{"formula": "KSrSbO3", "sg": "R3m", "xc": "r2SCAN+rVV10", "atomic volume [Å³ per atom]": 19.7}
{"formula": "Hf4ON4", "sg": "Cm", "xc": "r2SCAN+rVV10", "formation energy per atom [eV/atom]": -2.21}
{"formula": "BaIn4", "sg": "I4/mmm", "xc": "r2SCAN", "atomic volume [Å³ per atom]": 30.3}
{"formula": "Tl5Te3", "sg": "I4/mcm", "xc": "r2SCAN+rVV10", "spin polarization of the current (negative for minority spin) [%]": 0.0, "square root of the Fermi-surface average of v_F² [10⁵ m/s]": 4.74, "smallest principal value of the plasma frequency tensor [eV]": 1.89, "resistivity–mean free path product [10⁻¹⁶ Ω m²]": 46.2, "minimum ρλ over the transport axes [10⁻¹⁶ Ω m²]": 32.5, "highest ρλ among the transport axes [10⁻¹⁶ Ω m²]": 58.6}
{"formula": "PbInNbS2", "sg": "Amm2", "xc": "r2SCAN", "total magnetic moment per atom [Bohr magnetons per atom]": 0.00}
{"formula": "PbHfO3 (lead hafnate)", "sg": "R3c", "expt.": "PbHfO3 (perovskite, Pbam): band gap 3.4 eV (optical measurement)", "xc": "r2SCAN with spin-orbit coupling", "energy gap from the r2SCAN meta-GGA with spin-orbit interaction [eV]": 3.30}
{"formula": "Sr2SnS3F2", "sg": "Pnma", "xc": "r2SCAN", "density [g/cc]": 4.22, "formation energy ΔE_cp relative to the most competing phases [meV/atom]": -28, "atomization energy per atom [eV/atom]": 4.61}
{"formula": "monoclinic AlNbO4", "sg": "C2/m", "expt.": "static permittivity 12 (ceramic, at microwave frequency)", "xc": "r2SCAN+D4", "static ε_r": 12.3}
{"formula": "LiPtH2", "sg": "P4/mmm", "xc": "PBEsol", "atomic volume [Å³ per atom]": 8.7}
{"formula": "K4Mg4H3F9", "sg": "Pm-3n", "xc": "r2SCAN", "total magnetic moment per atom [Bohr magnetons per atom]": 0.00}
{"formula": "CaZn2Se3", "sg": "Cmc21", "xc": "PBE", "total magnetic moment per atom [Bohr magnetons per atom]": 0.00}
{"formula": "NaBiS2 (sodium bismuth sulfide)", "sg": "C2/c", "xc": "r2SCAN", "density [g/cc]": 5.09, "atomization energy per atom [eV/atom]": 3.18}